{"formula": "SiMnSe4", "sg": "C2/m", "case": "on the lattice of TiMnSe4", "xc": "r2SCAN+rVV10", "magnetization M [μB per atom]": 0.49}
{"formula": "Mo2GaC", "sg": "R3m", "xc": "MS2", "calculated energy band gap [eV]": 0.00, "observed": "Mo2GaC (MAX phase): band gap = 0 eV (a metal, no gap)"}
{"formula": "MgYAg2", "sg": "P6_3/mmc", "xc": "r²SCAN", "ρ [g/cm^3]": 6.286, "mean nearest-neighbor separation [Å]": 2.880, "unit-cell parameter a [Å]": 4.714, "unit-cell parameter c [Å]": 9.030, "Ag-site bond length averaged over the 11 nearest neighbours [Å]": 3.016}
{"formula": "Ba4SO3", "sg": "P-43m", "xc": "revTPSS", "cell volume per atom [Å³ per atom]": 29.5}
{"formula": "Hf4NbC3N2", "sg": "R-3m", "xc": "SevenNet-0 (machine-learned potential)", "K0 [GPa]": 273}
{"formula": "Zn3SeTe2", "sg": "I-4m2", "xc": "HSE", "calculated lowest direct band-gap energy E_dir [eV]": 2.083}
{"formula": "Co3PdPt2", "sg": "Amm2", "case": "spins alternating (110) planes", "xc": "GGA-PBEsol", "cell volume per atom [Å³ per atom]": 12.9}
{"formula": "Ni5Au3", "sg": "Cmmm", "xc": "MS-B86bl", "magnetization M [μB per atom]": 0.42}
{"formula": "InGa4PSb4", "sg": "I-4", "xc": "GGA-PBEsol", "K0 [GPa]": 54}
{"formula": "Sn2S", "sg": "P6_3/mmc", "xc": "r2SCAN+SOC", "enthalpy of formation [eV atom⁻¹]": -0.04}
{"formula": "MgZn3Se4", "sg": "P-43m", "case": "on the lattice of MgZn3Po4", "xc": "r2SCAN+SOC", "me* [m₀]": 0.09}
{"formula": "chalcopyrite silver aluminum selenide", "sg": "I-42d", "xc": "HSE12", "calculated lowest direct band-gap energy E_dir [eV]": 2.598, "hole effective mass mh* harmonically averaged over directions [m₀]": 0.494, "observed": "band gap = 2.5 eV"}
{"formula": "NaAcPb2S4", "sg": "Cccm", "xc": "PET-OMat-S+D3(BJ) (machine-learned potential)", "cell volume per atom [Å³ per atom]": 25.9}
{"formula": "Be3HgTe4", "sg": "P-43m", "xc": "HLE17", "calculated energy band gap [eV]": 1.61}
{"formula": "BaSr2Ti3O9", "sg": "P4/mmm", "case": "+3% biaxial strain in the (100) plane", "xc": "LDA+U", "strain-induced change in total energy [meV atom⁻¹]": 25.13, "average in-plane stress (tensile positive) [GPa]": 10.51}
{"formula": "MgZn3S3Te", "sg": "P3m1", "case": "+6.75% shear strain between [0001] and [1-100]", "xc": "PBEsol0", "calculated energy band gap [eV]": 1.91}